DFT results

trinickel tellurate in R3, -2% biaxial strain in the (0001) plane by DFT-PBEsol (remark: doubtful: the gap is so narrow that the bands may be inverted) -> directionally averaged hole effective mass (harmonic mean) 2.510 m_e
Cu₂GaO₄Sc in P-3m1, -1.6% uniaxial strain along [0001] by DFT-PBEsol -> volume per atom 12 Å³/atom
WO3 in Cmcm, +1.6% biaxial strain in the (010) plane by DFT-PBE -> conduction-band effective mass 0.36 m_e [experiment: unstrained WO3 (P21/c): electron mass 0.9 m_e (298 K, approximate value)]
cubic BZO, +1.2% uniaxial strain along [111] by PET-MAD-S 1.6 (machine-learned potential) -> strain-induced change in total energy 1.413 meV per atom, σ (uniaxial, tension positive) 2.552 GPa
N₄NbZr₃ in Pm-3m by SevenNet-0 (machine-learned potential) -> volume per atom 12 Å³/atom
Pd8Ge3Si in P-6m2 by WC (remark: doubtful: it includes the strain energy of another functional's geometry) -> enthalpy of formation -0.5 eV/atom
ordered Cd₀.₇₅Zn₀.₂₅S in P3m1, on the lattice of Cd3ZnSe4 by MS2 -> computed bandgap energy 1.2 eV
ordered Sc₀.₁₂₅Ga₀.₅Al₀.₃₇₅N in Pm by DFT-r2SCAN -> conduction-band effective mass 0.26 m_e
MoSi2-type CuHf₂ in I4/mmm by LAK -> density of states within about 0.2 eV of the Fermi energy 0.416 states/eV per atom, average Fermi velocity 4.103 10⁵ m/s
Al₂GaSb₃ in I-4m2, -0.5% uniaxial strain along [001] by MACE-MPA-0 (machine-learned potential) -> volume per atom 30 Å³/atom
ordered TiPtGe₀.₅Si₀.₅ in P-4m2, +1.5% biaxial strain in the (001) plane, other dimensions held by DFT-PBEsol (remark: without LO-TO splitting) -> highest optical phonon frequency at Γ 328 1/cm
GeNiPtSi in Pm, +3% biaxial strain in the (001) plane by PET-OMat-S (machine-learned potential) -> strain-induced change in total energy 16.20 meV per atom, half-trace of the in-plane stress tensor (compression negative) 5.638 GPa
Cd₅Pd₅Sr₂ in P-6m2, -1.2% biaxial strain in the (0001) plane by DFT-PBEsol -> density of states within about 0.4 eV of the Fermi energy 0.413 states/eV per atom, strain-induced change in total energy 2.699 meV per atom, half-trace of the in-plane stress tensor (compression negative) -1.845 GPa
ordered CdSe₀.₅Te₀.₅ in R3m by DFT-PBE -> enthalpy of formation -0.5 eV/atom
Cu₃In₂Li in P-6m2 by DFT-PBE -> enthalpy of formation 0.1 eV/atom
titanium in P6/mmm by DFT-r2SCAN -> bulk modulus B_0 121 GPa [experiment: bulk modulus 107 GPa (equation of state from high pressure-temperature diffraction)]